Mo₂S₃Te, two-dimensional (2D) nanosheet | DFT-PBEsol (remark: doubtful) | CBM depth below vacuum: 4.59 eV
KC (space group Immm, #71), (100) slab, 7.0 Å thick | DFT-PBEsol | CBM depth below vacuum: 0.94 eV
YIn₂GaN₄ (space group Cm, #8), (010) slab, 3.6 Å thick | DFT-PBE | CBM depth below vacuum: 2.76 eV
claudetite (As₂O₃), two-dimensional (2D) nanosheet, N = 2 layers | r2SCAN+rVV10 | CBM depth below vacuum: 1.97 eV
In₂GaP₃ (space group I4̄m2, #119), (100) slab, 8.1 Å thick | DFT-r2SCAN | CBM depth below vacuum: 3.99 eV
BeZn2S3 (space group P3m1), (11-20) surface, 7.3 Å film | DFT (LDA) | CBM depth below vacuum: 3.57 eV
GaAl₄P₃As₂ (space group Imm2, #44), (100) slab, 5.9 Å thick | HSE06@PBE | CBM depth below vacuum: 4.86 eV
HgTe (space group F4̄3m, #216), (110) slab, 6.9 Å thick | DFT-PBE | CBM depth below vacuum: 3.62 eV; vs observed: HgTe (F-43m): electron affinity 5.5 eV
HfO2 (space group Pbca), (001) surface, 5.0 Å film | DFT-PBEsol | CBM depth below vacuum: 4.19 eV; vs observed: HfO2 (phase not stated): electron affinity 2.7 eV
orthorhombic SnSe (space group Pnma, #62), two-dimensional (2D) nanosheet, thickness 1 layer | DFT (LDA) | CBM depth below vacuum: 3.74 eV; vs observed: SnSe (orthorhombic (GeS-type, Pnma)): electron affinity 4.03 eV ((100) face, photoemission plus optical absorption)
WSSe (space group R3m, #160), two-dimensional (2D) nanosheet, thickness 1 layer | RPBE (remark: doubtful) | CBM depth below vacuum: 3.12 eV
LaSi2TaO8 (space group I-4m2), (100) surface, 3.4 Å film | DFT-PBE | CBM depth below vacuum: 4.81 eV
ZnSb2O6 (space group P42/mnm), (001) surface, 4.7 Å film | DFT-PBEsol | CBM depth below vacuum: 6.12 eV
Ga₂TeSe (space group P3̄m1, #164), two-dimensional (2D) nanosheet, N = 2 layers | PBE+D3 | CBM depth below vacuum: 4.16 eV
CdHgSSe (space group R3m, #160), (112̄0) slab, 6.4 Å thick | DFT-PBEsol | CBM depth below vacuum: 4.47 eV
Sc2InN3 (space group P-3m1), (10-10) surface, 8.4 Å film | DFT-r2SCAN | CBM depth below vacuum: 3.32 eV
MgS₂ (space group R3̄m, #166), (112̄0) slab, 9.8 Å thick | DFT-HSE06 | CBM depth below vacuum: 3.46 eV
zinc-blende GaAs (space group F-43m), (110) surface, 4.1 Å film | DFT-r2SCAN | CBM depth below vacuum: 3.68 eV; vs observed: electron affinity 4.05 eV (single crystal, (110) face, cleaved surface)
Cs₂GeI₆ (space group Fm3̄m, #225), (111) slab, 6.5 Å thick | HSE06+D3(BJ) | CBM depth below vacuum: 5.53 eV
anatase TiO₂ (space group I4₁/amd, #141), (100) slab, 5.7 Å thick | DFT-PBEsol | CBM depth below vacuum: 4.81 eV; vs observed: TiO2 (anatase, I41/amd): electron affinity 4.1 eV (conduction band minimum relative to vacuum)
K4ZnP2 (space group R-3m), (11-20) surface, 11.2 Å film | DFT-PBEsol | CBM depth below vacuum: 2.10 eV
SnSiGe2 (space group P63mc), (10-10) surface, 3.6 Å film, hydrogen-capped | BLYP | CBM depth below vacuum: 3.27 eV
Na₂TaNbO₆ (space group R3̄, #148), (112̄0) slab, 5.5 Å thick | DFT-PBEsol | CBM depth below vacuum: 2.56 eV
galena (PbS), (001) slab, 15.0 Å thick | WC | CBM depth below vacuum: 3.59 eV; vs observed: PbS (Fm-3m): electron affinity 4.6 eV (300 K)